Simulation summary

Compound & Symmetry & Method & Result & experimental value \\
\hline
Cd$_2$CuGaS$_4$ & Cm, #8 & HSE06 & calculated min. direct gap 1.14 eV; calculated E$_g$^SOC 1.13 eV & - \\
orthorhombic cadmium diphosphide & - & HSE06 & calculated min. direct gap 2.46 eV & CdP2 (P43212): band gap = 2.02 eV (single crystal, 293 K) \\
Bi$_2$Ca$_3$Ge$_3$O$_{12}$ & P2$_1$/m, #11 & HSE06 & calculated min. direct gap 4.60 eV; calculated E$_g$^SOC 4.12 eV; crystallographic density D$_x$ 5.20 g/cm^3; E$_{hull}$ (compound itself excluded from the hull) 40 meV atom⁻¹ & - \\
Sr5Mo2N7 & P-1 & HSE06 & calculated min. direct gap 2.10 eV; calculated E$_g$^SOC 2.09 eV & - \\
La3OsO7 & Cmcm & r2SCAN & calculated min. direct gap 1.28 eV; calculated E$_g$^SOC 0.89 eV & - \\
Na2AgP & Cmcm & HSE06 & calculated min. direct gap 1.32 eV; calculated E$_g$^SOC 1.26 eV & - \\
BiMg2O2(AsO4) & Cmcm & HSE06 & calculated min. direct gap 4.87 eV & - \\
BiBr$_5$Ca$_4$ & Cmmm, #65 & HSE06 & calculated min. direct gap 2.39 eV; calculated E$_g$^SOC 1.95 eV & - \\
hawleyite (cadmium monosulfide) & - & HSE06 & calculated min. direct gap 2.14 eV & band gap = 2.4 eV (zincblende, 300 K, direct) \\
AsS$_6$Sb$_3$ & Pmc2$_1$, #26 & HSE06 & calculated min. direct gap 1.48 eV; calculated E$_g$^SOC 1.43 eV & - \\
AgLa$_4$O$_7$ & C2/m, #12 & HSE06 & calculated min. direct gap 1.50 eV; crystallographic density D$_x$ 6.83 g/cm^3; E$_{hull}$ (compound itself excluded from the hull) 53 meV atom⁻¹ & - \\
monoclinic barium bismuth oxide & C2/m, #12 & r2SCAN & calculated min. direct gap 1.27 eV; calculated E$_g$^SOC 0.22 eV & - \\